Simulation summary

Mo<sub>2</sub>SeTe<sub>3</sub> in P3m1, biaxially strained by +1% in the (0001) plane | GW (G0W0 from PBE) | calculated electronic band gap: 0.84 eV
SnSi<sub>2</sub> (tin silicide) in Imm2 | rev-vdW-DF2 | average volume per atom: 25.2 A^3/atom
wurtzite zinc monosulfide, +1% axial strain along [0001] at fixed cross-section | GGA-PBE | elastic strain energy: 0.683 meV/atom | stress along the uniaxial loading direction (positive for tension): 1.314 GPa
InGaN<sub>2</sub> (indium gallium nitride) in P3m1 | r²SCAN | m<sub>h</sub>* (harmonic average over directions): 0.243 m₀
TlAlAs<sub>2</sub> (thallium aluminum arsenide) in P4/mmm, at 4.5 GPa | PET-MAD-S 1.6 (machine-learned potential) (remark: without LO-TO splitting) | highest-frequency Γ mode without LO–TO splitting: 246 cm⁻¹
CrSi in P63/mmc, spins alternating (0001) planes | GGA-PBEsol | largest local magnetic moment (spin contribution): 1.579 μ_B
AsIn<sub>8</sub>P<sub>7</sub> in R3 | GGA-PBE | ΔH<sub>f</sub>: -0.12 eV per atom
ScAlN<sub>2</sub> (scandium aluminum nitride) in P4/mmm | GGA-PBE | ΔH<sub>f</sub>: -1.61 eV per atom
CGe<sub>2</sub>Si<sub>2</sub>Sn in I-4m2, biaxially strained by -0.8% in the (001) plane | r²SCAN | calculated electronic band gap: 0.00 eV
LiNbSe<sub>3</sub> (lithium niobium selenide) in C2/c | GGA-PBEsol | D(E) averaged from about 0.4 eV below to about 0.4 eV above E<sub>F</sub>: 0.327 states/eV per atom | relative energy E<sub>rel</sub> (reference: C2/m ordering): 36.02 meV/atom
NaCl-type lanthanum monoarsenide | GGA-PBEsol | Hill shear modulus: 42.31 GPa | polycrystalline Young's modulus (Hill): 106.0 GPa | elastic stiffness c11: 169.8 GPa | elastic stiffness c12: 22.32 GPa | elastic stiffness c44: 28.66 GPa | Poisson's ratio (Hill): 0.253
alpha-germanium(II) telluride in R3m, biaxially strained by +1.6% in the (11-20) plane | GGA-PBEsol | unit cell dimension a: 4.205 Å | lattice parameter c: 10.66 Å | D<sub>calc</sub>: 6.181 g cm⁻³ | average nearest-neighbor distance: 2.827 Å | distance from germanium to the closest atom in its first coordination shell: 2.827 Å | largest Ge–ligand distance in the first coordination shell: 3.212 Å; vs measured: unstrained GeTe (R3m): a = 4.16, c = 10.677 Å (powder XRD); unstrained GeTe (rhombohedral, low-temperature, R3m): density 6.29 g/cm³ (x-ray density)